| formula | space group | case | theory | remark | result | lab value |
|---|---|---|---|---|---|---|
| cubic AlN | F-43m | - | PET-OMat-S (machine-learned potential) | - | isotropic average of the lattice thermal conductivity tensor at 300 K 268.8 W/mK; direction-averaged lattice contribution to the thermal conductivity at 300 K with every element isotopically pure 269.2 W/mK | AlN (P63mc): thermal conductivity 180 W/(m K) (substrate ceramic) |
| α-SnS | Pnma | - | PET-OMat-S (machine-learned potential) | - | isotropic average of the lattice thermal conductivity tensor at 300 K 1.643 W/mK; direction-averaged lattice contribution to the thermal conductivity at 300 K with every element isotopically pure 1.667 W/mK | thermal conductivity 1.23 W/(m K) (polycrystal, 295 K, less the electrons' part, laser flash) |
| tungstenite (WS2) | P6_3/mmc | (0001) biaxial strain, ε = +1% | PET-OMAD-S+D3(BJ) (machine-learned potential) | - | isotropic average of the lattice thermal conductivity tensor at 300 K 109.4 W/mK; κph(300 K) perpendicular to the c axis 160.8 W/mK; c-axis phonon thermal conductivity κph at T = 300 K 6.440 W/mK; direction-averaged lattice contribution to the thermal conductivity at 300 K with every element isotopically pure 138.5 W/mK | unstrained WS2 (P63/mmc): thermal conductivity 53 W/(m K) (bilayer), thermal conductivity 124 W/(m K) (in the basal plane, 295 K), thermal conductivity 2.9 W/(m K) (along c, 295 K, frequency-domain thermoreflectance) |
| CdPdF6 | R-3 | - | DFT (PBEsol) | doubtful: two programs disagree under PBEsol | isotropic average of the lattice thermal conductivity tensor at 300 K 3.147 W/mK; κph(300 K) perpendicular to the c axis 2.710 W/mK; c-axis phonon thermal conductivity κph at T = 300 K 4.020 W/mK; direction-averaged lattice contribution to the thermal conductivity at 300 K with every element isotopically pure 3.154 W/mK | - |
| B3 BeS | - | - | PET-MAD-S 1.6 (machine-learned potential) | - | isotropic average of the lattice thermal conductivity tensor at 300 K 163.0 W/mK; direction-averaged lattice contribution to the thermal conductivity at 300 K with every element isotopically pure 177.0 W/mK | - |
| β-cristobalite SiO2 | I-42d | - | PET-OMat-S (machine-learned potential) | - | isotropic average of the lattice thermal conductivity tensor at 300 K 12.98 W/mK; κph(300 K) perpendicular to the c axis 13.59 W/mK; c-axis phonon thermal conductivity κph at T = 300 K 11.77 W/mK; direction-averaged lattice contribution to the thermal conductivity at 300 K with every element isotopically pure 13.01 W/mK | SiO2 (amorphous, fused silica): thermal conductivity 1.4 W/(m K) (bulk); SiO2 (phase not stated): thermal conductivity 6.21 W/(m K) (single crystal, in the basal plane, 300 K); SiO2 (quartz, P3121): thermal conductivity 10 W/(m K) (single crystal, along c, 300 K) |
| ordered Ga0.2Al0.8N | I4/m | - | DFT (PBEsol) | doubtful: two programs disagree under PBEsol | isotropic average of the lattice thermal conductivity tensor at 300 K 28.03 W/mK; κph(300 K) perpendicular to the c axis 28.37 W/mK; c-axis phonon thermal conductivity κph at T = 300 K 27.34 W/mK; direction-averaged lattice contribution to the thermal conductivity at 300 K with every element isotopically pure 28.20 W/mK | - |
| AlGa2N3 | I-4m2 | at p = 5 GPa | PET-OMAD-S (machine-learned potential) | - | isotropic average of the lattice thermal conductivity tensor at 300 K 120.5 W/mK; κph(300 K) perpendicular to the c axis 133.3 W/mK; direction-averaged lattice contribution to the thermal conductivity at 300 K with every element isotopically pure 132.2 W/mK | - |
| zinc-blende GaAs | - | - | DFT (PBEsol) | - | isotropic average of the lattice thermal conductivity tensor at 300 K 37.61 W/mK; direction-averaged lattice contribution to the thermal conductivity at 300 K with every element isotopically pure 38.39 W/mK | thermal conductivity 0.44 W/(cm K) |
| ordered AlP0.75As0.25 | P-4m2 | ε_[100] = -1.6%, uniaxial | PET-OMat-S (machine-learned potential) | - | isotropic average of the lattice thermal conductivity tensor at 300 K 43.12 W/mK; κph(300 K) perpendicular to the c axis 48.91 W/mK; c-axis phonon thermal conductivity κph at T = 300 K 31.53 W/mK; direction-averaged lattice contribution to the thermal conductivity at 300 K with every element isotopically pure 43.12 W/mK | - |
| ordered Mg0.25Zn0.75O | R-3m | at p = 4 GPa | DFT (r2SCAN) | - | isotropic average of the lattice thermal conductivity tensor at 300 K 8.555 W/mK; κph(300 K) perpendicular to the c axis 9.355 W/mK; c-axis phonon thermal conductivity κph at T = 300 K 6.955 W/mK; direction-averaged lattice contribution to the thermal conductivity at 300 K with every element isotopically pure 8.719 W/mK | - |
| MgCd2S3 | I-4m2 | +1.5% uniaxial strain along [001] | PET-OMAD-S (machine-learned potential) | - | isotropic average of the lattice thermal conductivity tensor at 300 K 9.093 W/mK; κph(300 K) perpendicular to the c axis 9.711 W/mK; direction-averaged lattice contribution to the thermal conductivity at 300 K with every element isotopically pure 9.340 W/mK | - |
| HfO2 | Pca21 | at 10 GPa | PET-OMAD-S+D3(BJ) (machine-learned potential) | - | isotropic average of the lattice thermal conductivity tensor at 300 K 15.32 W/mK; direction-averaged lattice contribution to the thermal conductivity at 300 K with every element isotopically pure 15.39 W/mK | HfO2 (monoclinic, P21/c) at ambient pressure: thermal conductivity 1.14 W/(m K) |
| BeNaAs | P6_3/mmc | - | PET-OMat-S+D3(BJ) (machine-learned potential) | - | isotropic average of the lattice thermal conductivity tensor at 300 K 11.88 W/mK; κph(300 K) perpendicular to the c axis 16.23 W/mK; c-axis phonon thermal conductivity κph at T = 300 K 3.185 W/mK; direction-averaged lattice contribution to the thermal conductivity at 300 K with every element isotopically pure 11.88 W/mK | - |
| ordered Hf0.5Zr0.5O2 | P-4m2 | superlattice with 1/1 periodicity | DFT (r2SCAN) | - | isotropic average of the lattice thermal conductivity tensor at 300 K 3.616 W/mK; c-axis phonon thermal conductivity κph at T = 300 K 3.005 W/mK; direction-averaged lattice contribution to the thermal conductivity at 300 K with every element isotopically pure 3.621 W/mK | - |
| B2NP | P-4m2 | at p = 2 GPa | PET-OMAD-S (machine-learned potential) | - | isotropic average of the lattice thermal conductivity tensor at 300 K 97.48 W/mK; κph(300 K) perpendicular to the c axis 100.0 W/mK; c-axis phonon thermal conductivity κph at T = 300 K 92.38 W/mK; direction-averaged lattice contribution to the thermal conductivity at 300 K with every element isotopically pure 103.8 W/mK | - |
| Ge3Sn4 | R3m | - | PET-OMat-S (machine-learned potential) | metallic, and in good metals electrons carry most of the heat; the lattice part leaves out scattering by electrons, so may be too high | isotropic average of the lattice thermal conductivity tensor at 300 K 7.959 W/mK; κph(300 K) perpendicular to the c axis 9.140 W/mK; c-axis phonon thermal conductivity κph at T = 300 K 5.595 W/mK; direction-averaged lattice contribution to the thermal conductivity at 300 K with every element isotopically pure 8.360 W/mK | - |
| Mg3ZnO4 | Pmm2 | at 12 GPa | PET-OMat-S (machine-learned potential) | - | isotropic average of the lattice thermal conductivity tensor at 300 K 35.05 W/mK; direction-averaged lattice contribution to the thermal conductivity at 300 K with every element isotopically pure 36.74 W/mK | - |
| CdZn5S6 | Pmm2 | - | PET-OMAD-S (machine-learned potential) | - | isotropic average of the lattice thermal conductivity tensor at 300 K 14.62 W/mK; direction-averaged lattice contribution to the thermal conductivity at 300 K with every element isotopically pure 15.80 W/mK | - |
| Mg6TeS5 | P31m | - | PET-OMat-S (machine-learned potential) | - | isotropic average of the lattice thermal conductivity tensor at 300 K 9.036 W/mK; κph(300 K) perpendicular to the c axis 8.673 W/mK; c-axis phonon thermal conductivity κph at T = 300 K 9.762 W/mK; direction-averaged lattice contribution to the thermal conductivity at 300 K with every element isotopically pure 9.399 W/mK | - |
| SnTiGe2O8 | Imm2 | - | DFT (PBEsol) | doubtful: two programs disagree under PBEsol | isotropic average of the lattice thermal conductivity tensor at 300 K 10.20 W/mK; direction-averaged lattice contribution to the thermal conductivity at 300 K with every element isotopically pure 10.36 W/mK | - |
| GaBP2 | R3m | (0001) biaxial strain, ε = +3% | PET-OMAD-S+D3(BJ) (machine-learned potential) | - | isotropic average of the lattice thermal conductivity tensor at 300 K 36.83 W/mK; κph(300 K) perpendicular to the c axis 36.51 W/mK; c-axis phonon thermal conductivity κph at T = 300 K 37.47 W/mK; direction-averaged lattice contribution to the thermal conductivity at 300 K with every element isotopically pure 39.19 W/mK | - |
| wurtzite BeO | P6_3mc | - | PET-OMAD-S+D3(BJ) (machine-learned potential) | - | isotropic average of the lattice thermal conductivity tensor at 300 K 373.5 W/mK; κph(300 K) perpendicular to the c axis 374.9 W/mK; c-axis phonon thermal conductivity κph at T = 300 K 370.9 W/mK; direction-averaged lattice contribution to the thermal conductivity at 300 K with every element isotopically pure 381.1 W/mK | thermal conductivity 250 W/(m K) (wurtzite, ceramic), thermal conductivity 370 W/(m K) (bromellite, in the basal plane) |
| AlB2As3 | I-4m2 | - | PET-OMAD-S (machine-learned potential) | - | isotropic average of the lattice thermal conductivity tensor at 300 K 81.11 W/mK; κph(300 K) perpendicular to the c axis 96.89 W/mK; direction-averaged lattice contribution to the thermal conductivity at 300 K with every element isotopically pure 82.48 W/mK | - |
| Al2MgO4 spinel | Fd-3m | ε_[111] = -4.5%, uniaxial | PET-OMat-S (machine-learned potential) | - | isotropic average of the lattice thermal conductivity tensor at 300 K 32.63 W/mK; κph(300 K) perpendicular to the c axis 31.25 W/mK; c-axis phonon thermal conductivity κph at T = 300 K 35.41 W/mK; direction-averaged lattice contribution to the thermal conductivity at 300 K with every element isotopically pure 33.02 W/mK | unstrained Al2MgO4 (Fd-3m): thermal conductivity 15 W/(m K) (ceramic); unstrained Al2MgO4 (spinel, Fd-3m): thermal conductivity 0.15 W/(cm K) (single crystal, 298 K), thermal conductivity 15.1 W/(m K) (ceramic) |
| AgBa2O2Br | R-3m | - | PET-OMAD-S (machine-learned potential) | - | isotropic average of the lattice thermal conductivity tensor at 300 K 2.830 W/mK; κph(300 K) perpendicular to the c axis 2.983 W/mK; c-axis phonon thermal conductivity κph at T = 300 K 2.523 W/mK; direction-averaged lattice contribution to the thermal conductivity at 300 K with every element isotopically pure 2.844 W/mK | - |
| PbAs2O6 | P-31m | - | PET-OMat-S (machine-learned potential) | - | isotropic average of the lattice thermal conductivity tensor at 300 K 6.561 W/mK; κph(300 K) perpendicular to the c axis 8.383 W/mK; c-axis phonon thermal conductivity κph at T = 300 K 2.917 W/mK; direction-averaged lattice contribution to the thermal conductivity at 300 K with every element isotopically pure 6.574 W/mK | - |
| ordered Ge0.5Si0.5C | P-4m2 | (001) biaxial strain, ε = -1.2% | PET-OMAD-S (machine-learned potential) | - | isotropic average of the lattice thermal conductivity tensor at 300 K 215.7 W/mK; κph(300 K) perpendicular to the c axis 230.1 W/mK; c-axis phonon thermal conductivity κph at T = 300 K 186.8 W/mK; direction-averaged lattice contribution to the thermal conductivity at 300 K with every element isotopically pure 360.0 W/mK | - |
| SiGe | P-6m2 | - | DFT (PBEsol) | doubtful: two programs disagree under PBEsol | isotropic average of the lattice thermal conductivity tensor at 300 K 72.14 W/mK; c-axis phonon thermal conductivity κph at T = 300 K 56.69 W/mK | - |
| ordered Mg0.5Zn0.5O | P4/nmm | superlattice with 2/2 periodicity | DFT (r2SCAN) | - | isotropic average of the lattice thermal conductivity tensor at 300 K 14.98 W/mK; κph(300 K) perpendicular to the c axis 17.48 W/mK; c-axis phonon thermal conductivity κph at T = 300 K 9.980 W/mK; direction-averaged lattice contribution to the thermal conductivity at 300 K with every element isotopically pure 15.26 W/mK | - |
| Zn3SSe2 | Cmc2_1 | - | PET-OMat-S+D3(BJ) (machine-learned potential) | - | isotropic average of the lattice thermal conductivity tensor at 300 K 12.88 W/mK; direction-averaged lattice contribution to the thermal conductivity at 300 K with every element isotopically pure 13.45 W/mK | - |
| rock-salt BaTe | Fm-3m | (001) biaxial strain, ε = -0.75% | PET-MAD-S 1.6+D3(BJ) (machine-learned potential) | - | isotropic average of the lattice thermal conductivity tensor at 300 K 9.663 W/mK; κph(300 K) perpendicular to the c axis 10.09 W/mK; c-axis phonon thermal conductivity κph at T = 300 K 8.802 W/mK; direction-averaged lattice contribution to the thermal conductivity at 300 K with every element isotopically pure 9.944 W/mK | - |